DFT results

## VMn₄Al₃ (P4/mmm)
r2SCAN meta-GGA results
mean atomic volume: 14.0 Å^3/atom

## CsMnP₂S₇ (C2)
r2SCAN+rVV10 results
⟨q_Bader⟩(Cs): 0.85 e
⟨q_Bader⟩(Mn): 1.35 e
⟨q_Bader⟩(P): 1.69 e
⟨q_Bader⟩(S): -0.80 e

## K₂Li₄UO₆ (P3̄m1)
r2SCAN meta-GGA results
n-type DOS effective mass: 13 m0
conduction-band effective DOS at 300 K: 1.2e+21 per cm³
energy of the next conduction band above the lowest one: 0.87 eV
m_h*: 5.3 m0
hole DOS mass m_dh: 16 m0
valence-band effective DOS at 300 K: 1.6e+21 per cm³

## Ni₇SnP₂ (I4/mmm)
r2SCAN meta-GGA results
EFG tensor eigenvalue V_zz for Sn: -1.00 ×10²¹ V/m²
η of the EFG at Sn: 0.00
EFG tensor eigenvalue V_zz for P: 1.11 ×10²¹ V/m²
η of the EFG at P: 0.00

## CaCo₄Ge₆ (I4̄2m)
r2SCAN meta-GGA results
DOS at E_F: 0.33 per eV per atom

## ZrIn2Al (P4/mmm)
r2SCAN meta-GGA results
real part ε_1 of the complex permittivity for 633 nm light: 1.2
ε″(633 nm): 20

## Cs5GeP3 (Pnma)
r2SCAN+rVV10 results
⟨q_Bader⟩(Cs): 0.70 e
⟨q_Bader⟩(Ge): 0.40 e
⟨q_Bader⟩(P): -1.30 e

## Rb₂MnSc₂S₆ (C2/m)
r2SCAN meta-GGA results
magnetic moment on the manganese atom: 3.12 μB

## Fe₆NiGaN₂ (Fm3̄m)
r2SCAN meta-GGA results
theoretical density: 7.55 g/cm3

## C₁₆H₂₀MnN₁₀O₄S₂ (P1̄)
r2SCAN+rVV10 results
nearest-neighbour bond length d(C–S): 1.63 Å
nearest-neighbour bond length d(Mn–N): 2.15 Å

## Rh2BiSb (P21/c)
r2SCAN meta-GGA results
C46: 3.1 GPa

## K₃LiZr₃S₈ (R3̄m)
r2SCAN meta-GGA results
magnitude of C_Q(Li): 0.010 MHz
position of the highest-frequency peak in the lithium NQR spectrum: 0.005 MHz
EFG tensor eigenvalue V_zz for Zr: 7.61 ×10²¹ V/m²
η of the EFG at Zr: 0.05
magnitude of C_Q(Zr): 32.4 MHz
position of the highest-frequency peak in the zirconium NQR spectrum: 9.71 MHz

## La4IrTeSe2 (P2/m)
r2SCAN+rVV10 results
imaginary part of the interband dielectric function at 3 eV: 8.9
imaginary part of the interband dielectric function at 5 eV: 9.1

## Ti8NiPd3 (P4/mmm)
r2SCAN meta-GGA results
volume-specific absorption cross-section σ_abs/V of a small sphere in H₂O (400–700 nm): 15 μm²/μm³
volume-specific absorption cross-section σ_abs/V of a small sphere in H₂O (700–1350 nm): 3.9 μm²/μm³

## Ti6VMn2 (C2/m)
r2SCAN meta-GGA results
per-atom electron population of the occupied Ti(3d) states: 3.0
titanium 3d band centre (filled states only, Fermi level at zero): -1.43 eV
per-atom electron population of the occupied V(3d) states: 4.0
vanadium 3d band centre (filled states only, Fermi level at zero): -1.67 eV
per-atom electron population of the occupied Mn(3d) states: 5.8
manganese 3d band centre (filled states only, Fermi level at zero): -2.54 eV

## Sr2P6O17 (P21)
HSE06 hybrid DFT results
computed energy band gap: 7.49 eV

## CaCoTe₂O₈ (Cmmm)
HSE06 hybrid DFT results
largest sphere-integrated Co moment magnitude: 2.65 μB

## LaV₂Ge₂ (I4/mmm)
r2SCAN meta-GGA results
net magnetization: 0.00 μB per atom

## SrSnO₃ (P2₁/c)
HSE06 hybrid DFT results
computed energy band gap: 4.14 eV
experimental value: SrSnO3 (Pnma): band gap 4.1 eV

## La4Ni2Sn5 (C2/m)
r2SCAN meta-GGA results
formation energy per atom: -0.78 eV atom⁻¹

## Hf₂TaIn (P4/mmm)
r2SCAN meta-GGA results
D(E_F) with spin-orbit interaction: 0.80 per eV per atom

## V₃CrRh (C2/m)
r2SCAN meta-GGA results
DOS at E_F: 0.84 per eV per atom

## MgAgSb (Pnma)
r2SCAN meta-GGA results
hyperbolic bandwidth: 0.06 eV
avg. Im ε_inter for λ from 800 to 2500 nm: 4.3

## BaPd2InAl (P4/nmm)
r2SCAN meta-GGA results
perceptual lightness L*: 86
redness (a*): -4
CIELAB yellow-blue coordinate b*: 16
chroma C*: 17